NaAlGeSe3 (space group P21/m) by r²SCAN+rVV10 → NN Ge–Se separation 2.50 Å, NN Al–Se separation 2.56 Å, NN Na–Se separation 2.90 Å
Rb3Mg2PuCl9 (space group P-3m1) by r²SCAN+U → μ_0M_s 0.16 T
GdYO2 (space group R-3m) by DFT-r2SCAN → interband ε_2 averaged over 800–2500 nm 15
CsAgBi2O4 (space group C2/m) by r²SCAN+rVV10 → m_e* 0.74 m_e
FrBrCl (space group I4/mmm) by DFT-HSE06 → calculated direct band gap 3.29 eV, calculated band gap including spin-orbit coupling 3.26 eV, calculated direct gap E_g,dir with spin-orbit coupling included 3.26 eV
C16H20Mo6N6NiO22 (space group P-1) by r²SCAN+rVV10 shifted to the HSE06 gap → static refractive index n(0) 2.01, ion-clamped dielectric constant 4.06, n(589 nm) 2.09, static electronic birefringence 0.272, birefringence value (Δn) at λ = 589 nm 0.314, V-number 18
La2CoCu (space group P4/mmm) by DFT-r2SCAN → density of states at the Fermi level 0.79 per eV per atom
Ba4Mn2PtO10 (space group Cmce) by r²SCAN+U → 5p-projected electron count per Ba site in the occupied bands 5.9, occupied Ba 5p band centre relative to the VBM -11.02 eV, 3d-projected electron count per Mn site in the occupied bands 4.8, occupied Mn 3d band centre relative to the VBM -3.85 eV, 5d-projected electron count per Pt site in the occupied bands 7.6, occupied Pt 5d band centre relative to the VBM -3.74 eV
Na2Cd2IrO6 (space group C2/m) by DFT-HSE06 → calculated band gap E_g 1.57 eV
NpHBr5 (space group C2/c) by r²SCAN+rVV10 → intralayer hole effective mass 2.1 m_e, valence band DOS mass 2.7 m_e, hole effective density of states (Nv) at room temperature 1.1e+20 cm^-3, separation of the two highest valence bands in the VBM spin channel 0.08 eV, energy separation between the spin-up and spin-down valence-band maxima 0.62 eV
HeSiO2 (space group R-3c) by DFT-r2SCAN → 3p-projected electron count per Si site in the occupied bands 0.9, occupied Si 3p band centre relative to the VBM -4.90 eV, 2p-projected electron count per O site in the occupied bands 5.2, occupied O 2p band centre relative to the VBM -2.86 eV
Ca2YGaTe5 (space group Cmc2_1) by r²SCAN+rVV10 → 4d-projected electron count per Y site in the occupied bands 1.9, 4s-projected electron count per Ga site in the occupied bands 1.1, occupied Ga 4s band centre relative to the VBM -7.06 eV, 4p-projected electron count per Ga site in the occupied bands 2.0, 5s-projected electron count per Te site in the occupied bands 1.8, occupied Te 5s band centre relative to the VBM -10.54 eV
U2In3Sn3 (space group Pmmm) by DFT-r2SCAN → ⟨V_Bader⟩(U) 23.6 Å³, ⟨V_Bader⟩(In) 24.5 Å³, ⟨V_Bader⟩(Sn) 27.1 Å³
Rh4Zn5Ge (space group C2/m) by DFT-r2SCAN → shear modulus μ 59.5 GPa, Young modulus 160 GPa, Poisson's ratio σ 0.34, mass per unit volume 9.90 g/cc, bulk modulus −V(∂P/∂V) 169 GPa, A_U 1.5
TaCrAl (space group Amm2) by DFT-r2SCAN → stiffness coefficient c44 123 GPa, stiffness coefficient c55 84.2 GPa, stiffness coefficient c66 78.5 GPa
Ca3Zn4Si4 (space group Immm) by DFT-r2SCAN → ⟨V_Bader⟩(Ca) 13.5 Å³, ⟨V_Bader⟩(Zn) 16.3 Å³, ⟨V_Bader⟩(Si) 24.9 Å³
TiNb3Mn4 (space group P4/mmm) by DFT-r2SCAN → interband contribution to ε_2 at 3 eV 29, interband contribution to ε_2 at 5 eV 15
lithium calcium borate (space group Pbca) by DFT-r2SCAN → V/N 10.3 Å³ per atom; vs experiment: volume 10.30 Å³/atom (diffraction)
In2PuO6 (space group P42/mnm) by DFT-r2SCAN → NN Pu–O separation 2.06 Å, NN In–O separation 2.15 Å
Ba2RhZn3Sn4 (space group P-4m2) by DFT-r2SCAN → formation energy per atom -0.46 eV/atom
Tl2AcMnO6 (space group P1) by DFT-r2SCAN → calculated band gap E_g 0.33 eV
VCrFe6 (space group Pm-3) by DFT-r2SCAN → optical absorption per unit volume of a small spherical particle in water between 400 and 700 nm 10 μm²/μm³, optical absorption per unit volume of a small spherical particle in water between 700 and 1350 nm 3.5 μm²/μm³
LaMg6In2 (space group P4/mmm) by DFT-r2SCAN → electric field gradient (EFG) V_zz at lanthanum nuclei 5.35 ×10²¹ V/m², La quadrupolar asymmetry parameter η_Q 0.00, unsigned quadrupole coupling constant (QCC) of La 26.6 MHz, highest pure quadrupole resonance frequency of lanthanum 5.71 MHz, electric field gradient (EFG) V_zz at indium nuclei 6.14 ×10²¹ V/m², In quadrupolar asymmetry parameter η_Q 0.00
Sr2LaAl2Sb4 (space group C2/m) by r²SCAN+rVV10 → NN Al–Sb separation 2.69 Å, NN La–Sb separation 3.22 Å, NN Sr–Sb separation 3.41 Å